{"formula": "corundum-type Co4Nb2O9", "xc": "GGA-PBE", "remark": "in its own antiferromagnetic order", "net magnetic moment [μB/atom]": 0.00}
{"formula": "euclase (BeAlSiO4(OH))", "xc": "HSE06 hybrid DFT", "isotropic shear modulus [GPa]": 99.8, "isotropic Young's modulus [GPa]": 247, "isotropic Poisson's ratio": 0.238, "elastic constant C11 [GPa]": 292, "elastic constant C12 [GPa]": 86.3, "elastic constant C13 [GPa]": 104}
{"formula": "CdCl2", "sg": "R-3m", "xc": "r²SCAN+D4", "remark": "the highest of several in any direction", "LO phonon at Γ [cm⁻¹]": 237}
{"formula": "Cs2CuNbSe4", "sg": "Fddd", "xc": "GGA-PBE", "volume [Å³/atom]": 35.6, "expt.": "volume 33.39 Å³/atom (293 K, diffraction)"}
{"formula": "CsDyZnTe3", "sg": "Cmcm", "xc": "GGA-PBEsol", "formation energy [eV/atom]": -1.08}
{"formula": "Bi4Ge3O12", "sg": "I-43d", "xc": "B3LYP", "remark": "of the electrons alone, at long wavelengths", "refractive index": 1.96, "birefringence": 0.000, "expt.": "refractive index 2.15 (298 K)"}
{"formula": "alpha-GeSe", "case": "at the r2SCAN+rVV10 geometry", "xc": "r²SCAN+rVV10 with independent particles and HSE06's gap, where absorption reaches 1 per μm", "calculated optical gap [eV]": 1.86, "expt.": "band gap 1.2 eV (optical)"}
{"formula": "K2CuIn3Se6", "sg": "C2/c", "case": "at the r2SCAN+rVV10 geometry", "xc": "HSE06 with spin-orbit coupling", "calculated least direct gap [eV]": 1.76}
{"formula": "face-centered cubic Pt", "xc": "BLYP", "net magnetic moment [μB/atom]": 0.00}
{"formula": "CsCl-type CsI", "sg": "Pm-3m", "xc": "revTPSS", "TO phonon at Γ [cm⁻¹]": 53.6, "expt.": "zone-centre TO phonon 62 cm⁻¹ (infrared reflectivity oscillator fit)"}
{"formula": "spinel Yb2CdS4", "xc": "HSEsol", "lattice constant a [Å]": 11.011, "expt.": "a = 11.072 Å (diffraction)"}
{"formula": "rhombohedral Sb", "xc": "r2SCAN meta-GGA", "volume [Å³/atom]": 31.6, "expt.": "volume 29.99 Å³/atom (78 K, diffraction)"}
{"formula": "sapphire (Al2O3)", "xc": "optB86b-vdW", "formation energy [eV/atom]": -3.23, "expt.": "formation enthalpy -1675.7 kJ/mol (α)"}
{"formula": "wurtzite InN", "sg": "P63mc", "xc": "HSEsol", "electronic permittivity": 7.11, "expt.": "electronic permittivity 8.4 (direction not distinguished)"}
{"formula": "Ca3Fe2Si3O12", "sg": "Ia-3d", "xc": "vdW-DF-cx", "elastic constant C33 [GPa]": 263, "elastic constant C44 [GPa]": 75.6, "elastic constant C66 [GPa]": 75.6, "expt.": "C44 85 GPa (andradite, garnet, single crystal, 298 K, 96 mol% andradite)"}
{"formula": "low-temperature GeS2", "sg": "Fdd2", "xc": "MS2", "remark": "it relaxed far from the starting structure", "lattice constant a [Å]": 10.901, "lattice constant b [Å]": 22.671, "lattice constant c [Å]": 8.234, "expt.": "a = 11.66, b = 22.34, c = 6.86 Å (diffraction, on the paper's own axes)"}